Calculated properties

Calculations on monoclinic Mg2VTaN4 (P2/m, No. 10) with SevenNet-0 (machine-learned potential) yield a bulk modulus of 196 GPa.
Calculations on orthorhombic LuTaO4 (Cmc21, No. 36) with r²SCAN yield a bulk modulus of 120 GPa.
Calculations on Ag2ZnSiS4 (I-4) with r²SCAN yield a bulk modulus of 69 GPa.
With MACE-MPA-0 (machine-learned potential), we obtain for tetragonal SrGaAlSe4 (P4/nbm, No. 125) a bulk modulus of 31 GPa.
With PBEsol, we obtain for monoclinic FeAsP (P2/m, No. 10) a bulk modulus of 178 GPa.
With SevenNet-0 (machine-learned potential), we obtain for tetragonal Na2Zn7Al (P-4m2, No. 115) a bulk modulus of 42 GPa.
With r²SCAN, we obtain for cubic RuH3 (Pm-3m, No. 221) (at the lattice parameters of FeH3) a bulk modulus of 576 GPa.
With HSE12s, we obtain for orthorhombic ordered Cd0.25Zn0.75S0.5Se0.5 (Pmm2, No. 25) a bulk modulus of 66 GPa.
With PET-OMat-S (machine-learned potential), we obtain for cubic NbIr3 (Pm-3m, No. 221) a bulk modulus of 290 GPa.
Calculations on tetragonal LaBaO2Br (I4mm, No. 107) (at the lattice parameters of LaPbO2Br) with r²SCAN yield a bulk modulus of 53 GPa.
Calculations on monoclinic Au2CuSn4 (C2/m, No. 12) with PET-OMAD-S (machine-learned potential) yield a bulk modulus of 72 GPa.
Calculations on tetragonal NiAg4 (I4/mmm, No. 139) with PET-OMat-S (machine-learned potential) yield a bulk modulus of 100 GPa.
Calculations on BaIn3 (Pm-3m) with WC yield a bulk modulus of 33 GPa.
With SevenNet-0 (machine-learned potential), we obtain for tetragonal MoRh6Sn (P4/mmm, No. 123) a bulk modulus of 238 GPa.
Calculations on tetragonal Mo2Ag2CoAl3 (P4mm, No. 99) with r²SCAN yield a bulk modulus of 151 GPa.
With PBEsol, we obtain for orthorhombic Pt8GaGe2 (Immm, No. 71) a bulk modulus of 221 GPa.
Calculations on SC16 GaAs (Pa-3, No. 205) with r²SCAN yield a bulk modulus of 68 GPa. As measured, GaAs (cubic, F-43m) has a bulk modulus of 75 GPa.
With MACE-MPA-0 (machine-learned potential), we obtain for monoclinic Zn2SiAs3 (Cm, No. 8) a bulk modulus of 53 GPa.
Calculations on tetragonal FeNi5 (P4/mmm, No. 123) with PBEsol yield a bulk modulus of 223 GPa.
Calculations on orthorhombic IrCo3Si8 (Cmmm, No. 65) with SevenNet-0 (machine-learned potential) yield a bulk modulus of 162 GPa.
Calculations on orthorhombic Mg2VO3 (Immm, No. 71) with MACE-MPA-0 (machine-learned potential) yield a bulk modulus of 128 GPa.
With MACE-MPA-0 (machine-learned potential), we obtain for tetragonal Ti4Ag3 (I4/mmm, No. 139) a bulk modulus of 116 GPa.
Calculations on orthorhombic Lu5BiSe4 (Immm, No. 71) (at the lattice parameters of Sc5BiSe4) with r²SCAN yield a bulk modulus of 116 GPa.
Calculations on Mg3ZnSeS2Te (Fmm2) with PET-OMat-S (machine-learned potential) yield a bulk modulus of 48 GPa.
With PBEsol, we obtain for IrCo3Ni2 (Amm2) a bulk modulus of 252 GPa.
With LDA, we obtain for monoclinic KHF2 (C2/m, No. 12) (at the lattice parameters of TlHF2) a bulk modulus of 16 GPa. In experiments on unstrained KHF2 (I4/mcm), the bulk modulus is 25.1 GPa (powder).
With r²SCAN, we obtain for orthorhombic CrOs3 (Pmmn, No. 59) a bulk modulus of 387 GPa.
Calculations on monoclinic AgSeO3 (P21/m, No. 11) with SevenNet-0 (machine-learned potential) yield a bulk modulus of 44 GPa.
With PBEsol, we obtain for tetragonal AuCu2Al (P4/mmm, No. 123) a bulk modulus of 156 GPa.
Calculations on orthorhombic Au2Cu3NiIn2 (Amm2, No. 38) with PBEsol yield a bulk modulus of 141 GPa.
With EAM (force field), we obtain for tetragonal TaMo7 (P4/mmm, No. 123) a bulk modulus of 259 GPa.
With PBEsol, we obtain for monoclinic Na2YScTe4 (P2/m, No. 10) a bulk modulus of 34 GPa.